Computed values

PbFe2(AsO4)2(OH)2 (space group C2/m) was studied in r²SCAN+U, where its atomic volume equals 11.6 Å³ per atom. In experiments on PbFe2(AsO4)2(OH)2 (C2/m), the volume is 11.50 Å³/atom (diffraction).
Within the study of a defect (r²SCAN, against HSE06's band edges), a F interstitial in Be2Sn2AsP3 (space group #5) is found to have a defect formation energy at mid-gap under the most favorable growth conditions of 2.70 eV and an energy to form the interstitial from its elemental reservoir at a mid-gap Fermi level of -2.20 eV.
Within r²SCAN+rVV10, Heusler Ni2NbGa (space group Fm-3m) is found to have a theoretical electronic band gap of 0.00 eV. Experimentally, it has a band gap of 0 eV (Heusler, a metal, no gap).
Within HSE06+D3, Sr(OH)2 (strontium dihydroxide) (space group #62) is found to have an atomic volume of 11.2 Å³ per atom.
CuTl2As (space group #63) was studied in r2SCAN, where its shear modulus equals 11 GPa and its tensile modulus equals 29 GPa.
Ag3Cu3P2S8 (space group #1) was studied in an optimally tuned hybrid with spin-orbit coupling, where its theoretical electronic band gap equals 2.62 eV. When Ag1.5Cu1.5PS4 (alloy, Pmn21) is measured, the band gap is 2.37 eV (diffuse reflectance).
Within HSE06, Al2Te4O11 (space group #14) is found to have a theoretical electronic band gap of 3.97 eV.
The (0001) surface of Sc4S (space group R-3m) was studied in r²SCAN+rVV10, where its E_vac − E_F equals 3.67 eV.
Within r2SCAN, ThFe2SiC (space group #63) is found to have a shear modulus of 90 GPa and a tensile modulus of 223 GPa.
orthorhombic CaCl2 (space group Pnnm) was studied in an estimate of Ce³⁺'s light (r²SCAN+U ΔSCF and a learned potential's force constants), where its estimated ΔE_Stokes(Ce³⁺) equals 0.15 eV and its estimated bandwidth of each component of the Ce³⁺ emission doublet at 300 K equals 153 meV.
MgZrN2 (space group #141) was studied in a search for hops corrected in HSE06 (with a learned potential, which alone relaxed some or all structures), where its HSE06 migration barrier of interstitial Cu along the lowest-energy path equals 0.825 eV.
A neutral missing Cd atom in CdZn4Se5 (space group #82) was studied in r²SCAN+rVV10, where its change in net magnetic moment per vacancy equals 0.00 Bohr magnetons.